{"compound": "Ca₃Zn₅O₈", "space_group": "P3m1, No. 156", "method": "HSE03", "theoretical minimum direct energy gap [eV]": 2.444}
{"compound": "ordered Sc₀.₇₅In₀.₂₅N", "space_group": "I4/mmm, No. 139", "system": "+2% uniaxial strain along [001]", "method": "r2SCAN0", "theoretical minimum direct energy gap [eV]": 2.814}
{"compound": "HfPt₂Se₅Te", "space_group": "P3m1, No. 156", "system": "-1.6% biaxial strain in the (0001) plane", "method": "HISS", "theoretical minimum direct energy gap [eV]": 1.564}
{"compound": "Hf3SnO8", "space_group": "I-42m", "system": "+3.6% biaxial strain in the (001) plane, other dimensions held", "method": "DD-RSH-CAM", "theoretical minimum direct energy gap [eV]": 6.030}
{"compound": "Be₂Si₂Bi₃Sb", "space_group": "C2, No. 5", "method": "GGA-PBEsol", "theoretical minimum direct energy gap [eV]": 0.504}
{"compound": "Ag₂ZrCl₆", "space_group": "R-3, No. 148", "system": "-1% biaxial strain in the (0001) plane", "method": "HSE06+D3(BJ)", "theoretical minimum direct energy gap [eV]": 4.231, "E(ε) − E(0) [meV atom⁻¹]": 0.666, "⟨σ_∥⟩ (tension positive) [GPa]": -0.428}
{"compound": "In₅Al₂P₄As₃", "space_group": "R3m, No. 160", "method": "HSE", "theoretical minimum direct energy gap [eV]": 1.291}
{"compound": "scandium orthoniobate", "space_group": "Cmc2₁, No. 36", "system": "+2.4% biaxial strain in the (001) plane", "method": "r²SCAN", "theoretical minimum direct energy gap [eV]": 3.254, "measured": "unstrained ScNbO4 (monoclinic wolframite-type, P2/c): band gap = 4.8 eV (powder, UV-vis diffuse reflectance)"}
{"compound": "CsAlS₂", "space_group": "C2/c, No. 15", "method": "sX-LDA", "theoretical minimum direct energy gap [eV]": 3.854}
{"compound": "CdHgZn2Se4", "space_group": "P-42m", "method": "CAM-B3LYP", "theoretical minimum direct energy gap [eV]": 3.662}
{"compound": "LiZn₂AlO₄", "space_group": "I-42m, No. 121", "method": "rMS-RPBEl", "theoretical minimum direct energy gap [eV]": 2.660}
{"compound": "Cs₂SCl₄Br₂", "space_group": "I4/mmm, No. 139", "method": "HLE16", "theoretical minimum direct energy gap [eV]": 2.317}
{"compound": "Th2N2Se", "space_group": "P-3m1", "system": "-2% uniaxial strain along [1-100]", "method": "HSE", "theoretical minimum direct energy gap [eV]": 2.450}
{"compound": "In₂AlP₂As", "space_group": "I-4m2, No. 119", "method": "DD-RSH-CAM", "theoretical minimum direct energy gap [eV]": 1.588}
{"compound": "SrMgAsO₄F", "space_group": "C2/c, No. 15", "system": "on the lattice of CaMgAsO4F", "method": "B1WC", "theoretical minimum direct energy gap [eV]": 6.213}
{"compound": "YGa₂AlN₄", "space_group": "Pmm2, No. 25", "system": "on the lattice of ScGa2AlN4", "method": "TASK", "theoretical minimum direct energy gap [eV]": 3.715}
{"compound": "Mg2Pb2SnS5", "space_group": "R3m", "system": "-2.4% uniaxial strain along [0001]", "method": "HISS", "theoretical minimum direct energy gap [eV]": 1.281, "E(ε) − E(0) [meV atom⁻¹]": 3.422, "uniaxial tensile stress (negative in compression) [GPa]": -1.994}
{"compound": "silicon monophosphide", "space_group": "P-3m1, No. 164", "system": "+0.5% biaxial strain in the (0001) plane", "method": "r2SCAN50", "theoretical minimum direct energy gap [eV]": 4.846, "measured": "unstrained SiP (Cmc21): band gap = 1.71 eV"}
{"compound": "Hg₃ZnSTe₃", "space_group": "R3m, No. 160", "method": "r²SCAN", "theoretical minimum direct energy gap [eV]": 0.203}
{"compound": "Pb₂As₂STe₄", "space_group": "R3m, No. 160", "method": "rVV10", "theoretical minimum direct energy gap [eV]": 0.237}
{"compound": "ZnSnSb2", "space_group": "I-42d", "system": "+0.75% biaxial strain in the (110) plane", "method": "HSE", "theoretical minimum direct energy gap [eV]": 0.381, "E(ε) − E(0) [meV atom⁻¹]": 1.132, "⟨σ_∥⟩ (tension positive) [GPa]": 0.759, "measured": "unstrained ZnSnSb2 (I-42d): band gap = 0.4 eV"}
{"compound": "BeZn₄S₅", "space_group": "I-4m2, No. 119", "method": "HSE", "theoretical minimum direct energy gap [eV]": 3.775}
{"compound": "calcium molybdenum oxide", "space_group": "P2/c, No. 13", "method": "HSE", "theoretical minimum direct energy gap [eV]": 4.542, "measured": "CaMoO4 (I41/a): band gap = 4.76 eV (single crystal, optical absorption edge)"}
{"compound": "caesium magnesium chloride", "space_group": "Pm-3m, No. 221", "system": "on the lattice of CsCdCl3", "method": "PBEsol+D3(BJ)", "theoretical minimum direct energy gap [eV]": 4.026, "measured": "unstrained CsMgCl3 (P63/mmc): band gap = 8.5 eV"}
{"compound": "In7As2Sb5", "space_group": "R3m", "system": "+0.75% uniaxial strain along [11-20]", "method": "revPBE0", "theoretical minimum direct energy gap [eV]": 0.381, "E(ε) − E(0) [meV atom⁻¹]": 0.465, "uniaxial tensile stress (negative in compression) [GPa]": 0.548}
{"compound": "zircon lutetium vanadate", "system": "at 6 GPa", "method": "rev-vdW-DF2", "theoretical minimum direct energy gap [eV]": 2.870, "measured": "LuVO4 (I41/amd) at ambient pressure: band gap = 3.87 eV (luminescence excitation spectra)"}
{"compound": "beta-gallium monoselenide", "system": "started as P63/mmc", "method": "HSE06+D3(BJ)", "theoretical minimum direct energy gap [eV]": 1.889, "measured": "smallest direct gap = 1.97 eV (powder, diffuse reflectance)"}
{"compound": "Ga₃AlPAs₃", "space_group": "P3m1, No. 156", "method": "r2SCAN+SOC", "theoretical minimum direct energy gap [eV]": 1.194}
{"compound": "ordered WSe₁.₂₅Te₀.₇₅", "space_group": "P3m1, No. 156", "system": "+3% uniaxial strain along [1-100], other dimensions held", "method": "HSE", "theoretical minimum direct energy gap [eV]": 0.631}
{"compound": "AlN", "space_group": "Fm-3m", "system": "+1.2% biaxial strain in the (001) plane", "method": "r2SCANh", "theoretical minimum direct energy gap [eV]": 7.085, "measured": "AlN (F-43m): smallest direct gap = 5.93 eV (film, spectroscopic ellipsometry)"}
{"compound": "SiSSe", "space_group": "C2/m, No. 12", "system": "-4.5% biaxial strain in the (001) plane, other dimensions held", "method": "DD-r2SCANH", "theoretical minimum direct energy gap [eV]": 4.449}
{"compound": "monoclinic indium(II) selenide", "space_group": "C2/m, No. 12", "method": "r2SCAN+D3(BJ)", "theoretical minimum direct energy gap [eV]": 1.633, "measured": "InSe (hexagonal layered): smallest direct gap = 1.4 eV"}